Crystal, Symmetry, System, Theory, Remark, Top optical phonon [cm⁻¹], experimental value
TiW, No. 65, -3% uniaxial deformation along [010], DFT-PBEsol, without LO-TO splitting, 243, -
LuSmTe₂, No. 166, -, PET-OMat-S (machine-learned potential), without LO-TO splitting, 148, -
CuAlMo2S8, P2, -, PET-MAD-S 1.6 (machine-learned potential), without LO-TO splitting, 440, -
SrPt3O6, Cmmm, -, MACE-MPA-0 (machine-learned potential), without LO-TO splitting, 593, -
Hf₃V₂, No. 156, -, MACE-MPA-0 (machine-learned potential), without LO-TO splitting, 264, -
AlB2-type hafnium diboride, -, +1.5% uniaxial deformation along [0001], DFT-PBEsol, without LO-TO splitting, 838, -
CoNi₂Pd, No. 65, -, EAM (force field), without LO-TO splitting, 291, -
NaCl-type hafnium monocarbide, -, -, DFT-PBE, without LO-TO splitting, 427, -
cobalt dichloride, -, two-dimensional (2D) nanosheet, PET-OMat-S (machine-learned potential), without LO-TO splitting, 247, -
B2 nickel monoaluminide, No. 221, -, PET-OMAD-S (machine-learned potential), without LO-TO splitting, 297, -
NaCl-type barium monotelluride, -, +1.2% uniaxial deformation along [001], DFT-PBE, without LO-TO splitting, 90, -
TaW, No. 65, "(100) plane strained biaxially by -3.6%, remaining dimensions unchanged", DFT-PBE, without LO-TO splitting, 226, -
SrAl₂TiO₆, No. 164, -, MACE-MPA-0 (machine-learned potential), without LO-TO splitting, 894, -
2H-indium(III) arsenide, -, -, DFT-PBE, without LO-TO splitting, 200, "InAs (P63mc): highest zone-centre phonon 217.2 cm⁻¹ (nanostructure, 78 K, Raman scattering)"
Fe₇Co, No. 71, -, MACE-MPA-0 (machine-learned potential), without LO-TO splitting, 275, -
nickel disilicide, No. 225, biaxially strained by -0.75% in the (001) plane, DFT (LDA), without LO-TO splitting, 345, -
InOBr, Pmmn, +1.5% uniaxial strain along [010], PET-OMat-S+D3(BJ) (machine-learned potential), without LO-TO splitting, 580, -
InBSb₂, No. 156, -, PET-OMat-S (machine-learned potential), without LO-TO splitting, 453, -
MgCd₂ZnTe₄, No. 156, -, DFT-PBEsol, without LO-TO splitting, 267, -
CuCoSeTe, No. 160, -, PET-OMat-S (machine-learned potential), without LO-TO splitting, 185, -
ScTaC₂, No. 166, biaxially strained by +0.8% in the (0001) plane, PET-OMAD-S (machine-learned potential), without LO-TO splitting, 709, -
SrSn₂As₂, No. 166, -, MACE-MPA-0 (machine-learned potential), without LO-TO splitting, 176, -
Zn₂BNbAs₄, No. 82, -, PET-MAD-S 1.6 (machine-learned potential), without LO-TO splitting, 540, -
GaSbSe₂Te, No. 160, -, PBEsol+D3, without LO-TO splitting, 204, -